Crystal; Space group; Case; Theory; Calculated bandgap [eV]; lab value
M-YTaO4; C2/c; (010) surface, 11.1 Å film; DFT-PBEsol; 3.59; bulk YTaO4 (C2/c): band gap = 5.0 eV (transmittance)
(010)-oriented Al2GaIn2As5 surface; Cm; film thickness 6.2 Å; HSE06@PBE; 0.91; -